Simulation summary

- niobium metal (space group Im-3m, #229): DFT (LDA) mean Fermi velocity 5.859 10⁵ m/s
- In5AlN4P2 (space group Cm, #8): DFT (PBE) density 5.548 g/cm³, mean distance to the nearest neighbour 2.172 Å, lattice constant a 13.79 Å, lattice constant b 3.666 Å, lattice constant c 8.867 Å, β of the conventional cell 106.3 °
- TaNb5C6 (space group P-6, #174), on the lattice of TaNb5N6: DFT (r2SCAN) mean distance to the nearest neighbour 2.124 Å, mean distance from the C site to its 5 nearest neighbours 2.145 Å
- Y2Pt2AsSb (space group R3m, #160): DFT (PBE) calculated band gap 0.00 eV
- α-zirconium, +0.5% uniaxial strain along [0001]: EAM (force field) (remark: without LO-TO splitting) highest zone-center phonon 181 cm⁻¹
- ordered GeS0.25Se0.75 (space group Pm, #6): DFT (LDA) calculated band gap 0.43 eV; vs measured: GeS0.25Se0.75 (alloy, Pnma): band gap 1.27 eV (nanostructure, diffuse reflectance)
- ordered In0.5Ga0.5P (space group P3m1, #156), +4.5% biaxial strain in the (0001) plane: DFT (PBE) calculated smallest direct gap 0.252 eV; vs measured: unstrained In0.5Ga0.5P (alloy, F-43m): band gap 1.9 eV (295 K)
- InGaAl2N4 (space group P3m1, #156), +1% uniaxial strain along [1-100], other dimensions held: DFT (PBEsol) calculated band gap 1.19 eV
- half-Heusler TiPtGe (space group F-43m, #216), +2.4% uniaxial strain along [001]: PET-OMAD-S (machine-learned potential) energy relative to the unstrained cell 3.262 meV/atom, uniaxial stress, positive in tension 2.611 GPa
- ordered AlAs0.8Sb0.2 (space group I-4m2, #119), +1% biaxial strain in the (001) plane: revPBE calculated band gap 1.20 eV
- NaLi2Sc3N3Cl3 (space group Cm, #8), +2.4% biaxial strain in the (010) plane, other dimensions held: r2SCAN+rVV10 energy relative to the unstrained cell 8.070 meV/atom, mean in-plane stress, positive in tension 3.442 GPa
- lanthanum yttrium sulfide (space group P3m1, #156): GW (G0W0 from PBE) calculated smallest direct gap 3.114 eV; vs measured: LaYS3 (P21/m): band gap 2.0 eV (at an unstated temperature)
- ordered GaAs0.8Sb0.2 (space group Cm, #8), +4.5% uniaxial strain along [010], other dimensions held: DFT (PBEsol) mean distance to the nearest neighbour 2.500 Å, shortest distance from Sb to its first shell of neighbours 2.643 Å, longest distance from Sb to its first shell of neighbours 2.648 Å
- YScAlN3 (space group I4mm, #107): DFT (LDA) formation energy -1.83 eV per atom
- In3AlP4 (space group Cm), -1.6% uniaxial strain along [001]: WC calculated smallest direct gap 0.983 eV; vs measured: In3AlP4 (alloy, P63mc): band gap 2.05 eV (nanostructure, 300 K, cathodoluminescence)
- MgBi2 (space group P6/mmm, #191): DFT (PBEsol) (remark: doubtful) density of states within about 0.2 eV of the Fermi level 0.613 states/eV per atom, mean Fermi velocity 8.570 10⁵ m/s